MoNbAl2 [P4/mmm, No. 123] by PBEsol → volume 15.7 Å³/atom
Sr3PBr3 [Pm-3m, No. 221] by SCAN+rVV10 → mean electron mass 0.41 m_e
HfVSe2Te2 [P2/m, No. 10] by HSE06+D3(BJ) → lowest optical phonon at the zone centre (negative if imaginary) 73.38 cm⁻¹
Pt3TeSSe4 [P3m1, No. 156], -1% (0001) biaxial strain by rVV10 → lowest optical phonon at the zone centre (negative if imaginary) 25.78 cm⁻¹
MgCuGa [P-62m, No. 189] by r2SCAN → density 5.474 g/cm³, mean distance to the nearest neighbour 2.571 Å, lattice constant a 6.473 Å, lattice constant c 3.952 Å, mean distance from the Ga site to its 12 nearest neighbours 2.812 Å
cubic boron arsenide, +1% [001] uniaxial strain by HSE06 → theoretical band gap 1.77 eV; vs measured: unstrained BAs (zincblende, F-43m): band gap = 1.82 eV
NiAu [P4/nmm, No. 129], at a pressure of 4 GPa by r2SCAN → volume 13.8 Å³/atom
La3RhAl3Ge2 [P-62m, No. 189] by PET-MAD-S 1.6 (machine-learned potential) → lowest optical phonon at the zone centre (negative if imaginary) 79.41 cm⁻¹
rocksalt barium monoxide [Fm-3m, No. 225], -2.4% (001) biaxial strain by rigid-ion Morse (force field) → energy relative to the unstrained cell 12.46 meV/atom, mean in-plane stress, positive in tension -4.278 GPa
Rb2Ag2SeTe [P-6m2] by PBEsol → volume 31.1 Å³/atom
Sb3O4Br [P4/mmm] by M06 → theoretical band gap 2.27 eV
La2Ti2GeO9 [C2/m, No. 12] by r2SCAN+D3(BJ)-ATM → volume 12.7 Å³/atom
ordered Zr0.5Hf0.5N [P-6m2, No. 187] by PET-OMAD-S (machine-learned potential) (remark: without LO-TO splitting) → top optical phonon 637 cm-1
ScZn2 [P-3m1, No. 164] by PET-OMAD-S (machine-learned potential) (remark: without LO-TO splitting) → top optical phonon 253 cm-1
La2O2S [Pnnm] by r2SCAN → static permittivity 32.8
ilmenite-type CoMnO3 by r2SCAN → lattice constant a 4.903 Å, lattice constant c 13.64 Å, density 5.679 g/cm³, mean distance to the nearest neighbour 1.898 Å; vs measured: a = 4.933, c = 13.71 Å (ilmenite, 298 K)
2H-molybdenum ditelluride by r2SCAN+rVV10 → volume 25.8 Å³/atom; vs measured: volume = 24.96 Å³/atom (diffraction)
LaPd4Al3 [R-3m] by HISS → theoretical band gap 0.00 eV
PbSi5 [C2/m, No. 12], -1.2% (001) biaxial strain by r2SCAN → energy relative to the unstrained cell 3.688 meV/atom, mean in-plane stress, positive in tension -2.177 GPa
Rh3Sn [P63/mmc, No. 194], with the lattice vectors of Ni3Sn by r2SCAN → resistivity from phonons at 300 K (in the basal plane) 20.84 μΩ cm, resistivity from phonons at 300 K (along c) 9.747 μΩ cm, electron-phonon coupling constant λ 0.399, electrons' mean free path at 300 K 7.480 nm
Ag2GaAlS4 [I-4] by PBEsol → elastic Debye temperature 269.7 K
Fe2Ni3Ag [P4/mmm, No. 123] by LDA → theoretical band gap 0.00 eV
ordered Hf0.5Ti1.5Pd [P4mm, No. 99] by PBEsol → lowest optical phonon at the zone centre (negative if imaginary) 89.89 cm⁻¹, resistivity from phonons at 300 K (in the basal plane) 18.02 μΩ cm, resistivity from phonons at 300 K (along c) 28.81 μΩ cm, electron-phonon coupling constant λ 0.356, electrons' mean free path at 300 K 7.115 nm
SrTi2C2 [I4/mmm, No. 139] by HISS → density of states within about 0.2 eV of the Fermi level 0.274 states/eV per atom